NaCa2GaO4 (space group I-42m) was studied in DFT-PBEsol, where its calculated E_gap equals 3.0 eV.
Within rVV10, C2H8FN4O4P (space group Cc) (-2.4% strain applied along the [001] axis) is found to have an E_strained − E_unstrained of 0.261 meV per atom and a uniaxial stress σ (positive in tension) of -0.454 GPa.
Mg2CoSn (space group P63/mmc) ((0001) biaxial strain, ε_∥ = +1%, ε_⊥ = 0) was studied in DFT-HSE06, where its DOS within ~0.2 eV of E_F equals 0.350 states/eV per atom.
Within SevenNet-0+D3(BJ) (machine-learned potential), SrLa2Se2F4 (space group I4/mmm) is found to have a V/N of 19 Å³/atom.
Within DFT-PBEsol, Ge10Sn3SiC2 (space group Cm) (+2.4% strain applied along the [010] axis) is found to have a calculated E_gap of 0.0 eV.
Within MS-B86bl, ordered Ta0.5Nb0.5N (space group P-3m1) ((11-20) biaxial strain, ε = +0.75%) is found to have a DOS within ~0.2 eV of E_F of 0.247 states/eV per atom, an E_strained − E_unstrained of 2.141 meV per atom and an average in-plane stress (tensile positive) of 4.657 GPa.
Within DFT-r2SCAN, Ir2Si (space group I4/mmm) (same cell size and shape as Pt2Si) is found to have a B_0 of 221 GPa.
PbLiSeF (space group P4/nmm) was studied in DFT-r2SCAN, where its electron band mass equals 0.32 mₑ.
Within DFT-HSE06, Cu7Ge (space group Fm-3m) (remark: doubtful: it includes the strain energy of another functional's geometry) is found to have a formation energy of 0.0 eV/atom.
AgSb2F12 (silver(II) hexafluoroantimonate) (space group P-1) ((001) biaxial strain, ε_∥ = +1.6%, ε_⊥ = 0) was studied in HSE06+D3(BJ) (remark: doubtful: the average over energy may be far from the value at the Fermi level itself, and can even change the other way), where its DOS within ~0.4 eV of E_F equals 0.169 states/eV per atom.
RaCrS2 (space group P4/nmm) ((001) biaxial strain, ε = +1.5%) was studied in DFT (LDA), where its magnetic moment per atom equals 1.0 μB per atom.
Within DFT-PBEsol, FrRbNaSb (space group P-3m1) is found to have an elastic stiffness coefficient c33 of 12.07 GPa, an elastic stiffness coefficient c44 of 8.04 GPa, a Poisson's ratio ν_H in the Hill approximation of 0.244, a longitudinal acoustic velocity (polycrystalline average) of 2.204 km/s, an aggregate shear-wave velocity V_S of 1.283 km/s and a θ_D^el of 120.7 K.
Ba4BiO6 (space group R-3c) ((10-10) biaxial strain, ε = +1.2%) was studied in MACE-MPA-0 (machine-learned potential), where its V/N equals 20 Å³/atom.
V5Mo3 (space group P4/mmm) (-1.2% strain applied along the [001] axis) was studied in DFT-r2SCAN, where its V/N equals 14 Å³/atom.
BaSrAgBi (space group F-43m) was studied in AM05, where its B_0 equals 33 GPa.
Mo3S4 (space group R-3) (at 9 GPa) was studied in SOGGA, where its V/N equals 17 Å³/atom. In the lab, Mo3S4 (R-3) at ambient pressure shows a volume of 18.99 Å³/atom (diffraction).
CaRh3Sn2 (space group P6/mmm) was studied in DFT-HSE06, where its lowest optical phonon frequency at Γ (imaginary shown as negative) equals -68.35 cm^-1.
BaSrCa4P2Sb2 (space group I4mm) was studied in DFT-r2SCAN, where its formation energy equals -1.2 eV/atom.
P8Se11O (space group P1) was studied in r²SCANh, where its calculated E_gap equals 2.6 eV.
Within SevenNet-l3i5 (machine-learned potential), TaTi2 (space group Cmmm) (remark: doubtful: it relaxed to a cell whose proportions differ from the given one's by over 8%) is found to have a formation energy of 0.0 eV/atom.
NiAg2CuAl4 (space group P3m1) was studied in PET-OMat-S (machine-learned potential), where its G_H equals 39.49 GPa, its polycrystalline Young's modulus (Hill) equals 105.6 GPa, its elastic stiffness coefficient c11 equals 173.4 GPa, its elastic stiffness coefficient c12 equals 95.99 GPa, its elastic stiffness coefficient c13 equals 63.70 GPa and its elastic stiffness coefficient c33 equals 181.7 GPa.
Y5S6 (space group C2/m) (+2.25% shear strain between [010] and [001]) was studied in MS-PBEl, where its DOS within ~0.4 eV of E_F equals 0.350 states/eV per atom.
HfNb3In2 (space group P1) ((001) biaxial strain, ε = -3%) was studied in DFT-r2SCAN, where its lattice constant a equals 5.717 Å, its lattice parameter b equals 5.721 Å, its unit-cell edge length c equals 7.424 Å, its ρ equals 9.994 g/cm^3, its average nearest-neighbor distance equals 2.857 Å and its shortest bond length from Hf to its first coordination sphere equals 2.851 Å.
Within B1WC, BaO (barium oxide) (space group Pm-3m) (same cell size and shape as SrO) is found to have a calculated minimum vertical band gap of 2.788 eV. In the lab, unstrained BaO (NaCl type, Fm-3m) shows a smallest direct gap of 3.98 eV (single crystal, 2 K, direct gap at X point).